Simulation summary

Na2AgSb (Cmcm); r2SCAN, of the electrons alone, at long wavelengths; birefringence δ: 0.896; RI: 3.222
BIBO (BiBO); HSE06; theoretical electronic band gap: 5.29 eV; vs expt.: band gap 4.55 eV (single crystal)
Rb2Ge2Si2O7 (R-3m); r2SCAN+rVV10; density: 3.84 g/cm3; energy relative to the most stable decomposition products: 26 meV/atom; atomisation energy per atom: 5.40 eV atom⁻¹
Cs2PdCl4F (I4/mmm); r2SCAN; density: 3.48 g/cm3; energy relative to the most stable decomposition products: 32 meV/atom; atomisation energy per atom: 3.13 eV atom⁻¹
lithium indium bromide (LiInBr2) (I-42d); HSE06; theoretical smallest direct gap: 3.48 eV
L21 Ru2NbAl; PBEsol, fully quasi-harmonic; mean linear thermal expansion coefficient at 300 K (full QHA, PBEsol): 6.4 ppm/°C
Na2Tl2SiO4 (I-42m); r2SCAN; magnetic moment: 0.00 μB/atom
Sm2B3C2 (Cmmm); PBEsol, harmonic; lowest zone-centre optic phonon wavenumber calculated with PBEsol (negative when imaginary): 90 cm^-1; ω_max(Γ) (PBEsol, no NAC): 1560 cm^-1; lowest cell-doubling zone-boundary phonon frequency from PBEsol (imaginary frequencies given as negative): 12 cm^-1; PBEsol frequency of the most unstable phonon mode (negative, or 0 if no mode is unstable): 0 cm^-1; highest phonon frequency calculated with PBEsol: 1560 cm^-1; ⟨ω_ph⟩ from PBEsol: 461 cm^-1
Ca2GeI6 (R-3); r2SCAN+rVV10; magnetic moment: 0.00 μB/atom
KSn2SbTe4 (R-3m); r2SCAN+rVV10; theoretical smallest direct gap: 0.53 eV
strontium aluminum silicide (SrAlSi2) (P-3m1); r2SCAN; density: 3.09 g/cm3; energy relative to the most stable decomposition products: 14 meV/atom; atomisation energy per atom: 4.05 eV atom⁻¹; density of states at the Fermi level: 0.16 per eV per atom
La2Si6O15 (R-3c); r2SCAN; low-frequency dielectric constant: 7.6